At the PBEsol level, AgZn$_2$ScSe$_4$ in Pm (remark: doubtful) shows a hole mass (harmonic mean over directions) of 0.484 m_e.
At the HSE06 level, IrCo$_4$Ag in P3m1 shows a density of states within about 0.2 eV of the Fermi level of 0.292 states/eV per atom, a spin polarisation near the Fermi level of -1.41 % and a largest spin moment on one atom of 2.267 μB.
At the PBEsol level, Na$_2$WF$_6$ in Immm shows a bulk modulus of 61 GPa.
At the HSE06 level, Mg$_3$Ga$_2$O$_6$ in R3m shows a calculated smallest direct gap of 4.391 eV.
According to r²SCAN+rVV10, ordered CoGa$_{0.8}$Al$_{0.2}$ in P4/mmm (+1.5% strain applied along the [110] axis) (remark: doubtful: the average over energy may be far from the value at the Fermi level itself, and can even change the other way) has a density of states within about 0.2 eV of the Fermi level of 0.557 states/eV per atom.
At the r2SCAN level, TiAg6Al5 in Cmmm (+0.5% biaxial strain in the (001) plane) shows a longest distance from Al to its first shell of neighbours of 2.962 Å and a strain normal to the (001) plane of -0.753 %.
According to r²SCAN+D3(BJ), Sb$_3$Te$_4$ in R-3m (at the lattice parameters of Sb$_3$Se$_4$) has a calculated band gap of 0.00 eV.
At the r2SCAN level, EuCuSH in P4/nmm shows a largest spin moment on one atom of 6.525 μB.
At the HSE06 level, ordered PbS$_{0.25}$Se$_{0.25}$Te$_{0.5}$ in P2/m shows a calculated band gap of 0.97 eV.
At the RPA@r²SCAN level, PbSiN$_2$ in I-42d shows an energy of formation of -0.36 eV per atom.
At the HSE06 level, CoFe$_2$Zn in P4mm (remark: doubtful) shows a volume of 12.7 Å³ per atom.
According to r²SCAN+rVV10, triclinic tetrathiafulvalene (C$_6$H$_4$S$_4$) (at a pressure of 1.5 GPa) has a hole mass (harmonic mean over directions) of 1.895 m_e.
According to PBEsol, MgSc$_2$GeN$_4$ in I-42m (-1.5% strain applied along the [100] axis) has an energy relative to the unstrained cell of 0.732 meV/atom and a uniaxial stress, positive in tension of -1.108 GPa.
According to HSE06+D3, C$_8$H$_7$ClO$_2$Ru in P-1 has a volume of 12.0 Å³ per atom.
At the PET-OMat-S (machine-learned potential) level, Lu4ScGa5 in P4/mmm (remark: without LO-TO splitting) shows a top optical phonon of 203 cm⁻¹.
According to SCAN+rVV10, Be$_2$Mg$_3$Se$_2$Te$_3$ in R3m (ε$_{biax}$ = -1% in the (0001) plane) has a hole mass (harmonic mean over directions) of 0.473 m_e, an energy relative to the unstrained cell of 1.546 meV/atom and a mean in-plane stress, positive in tension of -0.941 GPa.
According to optB86b-vdW, γ-tungsten oxide (W$_{18}$O$_{49}$) (ε$_{biax}$ = +1.5% in the (001) plane) has a calculated band gap of 0.00 eV.
At the HLE16 level, RbK4CuAs2 in R-3m shows a mean electron mass of 0.28 electron masses.
According to PET-MAD-S 1.6 (machine-learned potential), PbSi2Ge3 in C222 has an energy of formation of 0.14 eV per atom.
According to PET-OMat-S (machine-learned potential), Sc$_2$Zn in I4/mmm has a lowest optical phonon at the zone centre (negative if imaginary) of 144.9 cm⁻¹.
According to PBEsol, BaRhO$_6$Cl in P312 (remark: doubtful) has a mean electronic relative permittivity of 10.14 and a long-wavelength refractive index (mean over directions) of 3.184.
At the LAK level, L12 TiRh$_3$ shows a volume of 14.6 Å³ per atom. Experiment gives it a volume of 13.96 Å³/atom (diffraction).
According to rev-vdW-DF2, As$_4$SeO$_7$ in P-1 (at the lattice parameters of P$_4$SeO$_7$) has a mean distance to the nearest neighbour of 1.795 Å and a mean distance from the As site to its first shell of neighbours of 1.806 Å.
According to r2SCAN, Zr$_2$PtNi in Amm2 has a volume of 18.0 Å³ per atom.